* Sn<sub>2</sub>VS<sub>3</sub>Se<sub>3</sub> [P3m1], -3% biaxial (0001) strain at constant perpendicular cell length: DFT (LDA) near-Fermi-level density of states (DOS, window half-width ≈ 0.2 eV) 0.239 states/eV per atom, near-E<sub>F</sub> spin polarization 37.29 %, largest single-site spin moment (m<sub>max</sub>) 1.187 μB
* ZrTiO<sub>4</sub> (zirconium titanium oxide) [P-4m2]: GW (G0W0 from LDA) calculated lowest direct bandgap 4.081 eV [lab value: ZrTiO4 (alloy, Pbcn): band gap 3.65 eV (diffuse reflectance at room temperature)]
* WO<sub>3</sub> (tungsten oxide) [P2<sub>1</sub>/c]: DFT-PBEsol electron band mass 0.46 m₀
* Pt<sub>2</sub>NiCu<sub>3</sub> intermetallic [P-3m1], +1% biaxial strain parallel to (0001): MACE-MPA-0 (machine-learned potential) E<sub>strained</sub> − E<sub>unstrained</sub> 2.772 meV/atom, mean in-plane stress σ<sub>∥</sub> (positive = tensile) 3.226 GPa
* PtNi3Al4 [R3], +1% uniaxial strain along [0001]: PET-OMAD-S (machine-learned potential) E<sub>strained</sub> − E<sub>unstrained</sub> 0.676 meV/atom, uniaxial stress (tension positive) 1.744 GPa
* HfZr<sub>2</sub>TaS<sub>8</sub> (hafnium zirconium tantalum sulfide) [P2/m]: PBE+D3(BJ) average nearest-neighbor distance at the 3-coordinate S site 2.528 angstrom
* Ga<sub>2</sub>Al<sub>3</sub>As<sub>5</sub> (gallium aluminum arsenide) [I-4m2], -1.6% biaxial strain parallel to (001): GFN1-xTB (tight binding) volume per atom 22.3 Å³/atom
* CuCrO2 [C2/m], +1% biaxial strain in the (001) plane: PW91 largest single-site spin moment (m<sub>max</sub>) 2.713 μB [lab value: CuCrO2 (R-3m): ordered moment 2.8 μB (for Cr, give or take 0.2, the largest moment of an elliptical helix, at 5 K, by neutron diffraction, on a single crystal)]
* Zn2SiO4 [I-42d], -1% biaxial strain in the (001) plane: SevenNet-0 (machine-learned potential) E<sub>strained</sub> − E<sub>unstrained</sub> 0.918 meV/atom, mean in-plane stress σ<sub>∥</sub> (positive = tensile) -1.240 GPa
* CoSbS [P2<sub>1</sub>3], -0.8% biaxial strain parallel to (001): PBE0 calculated lowest direct bandgap 2.292 eV [lab value: CoSbS (Pbca): band gap 0.69 eV (undoped, from high-temperature resistivity, Arrhenius fit of resistivity)]
* Cd2SSe [P3m1], -1.5% uniaxial strain along [0001]: DFT-PBE E<sub>strained</sub> − E<sub>unstrained</sub> 1.276 meV/atom, uniaxial stress (tension positive) -0.862 GPa
* Al<sub>2</sub>GaB<sub>2</sub>N<sub>5</sub> [R3m], uniaxial [0001] strain of -2.4%: optB88-vdW calculated band gap 3.23 eV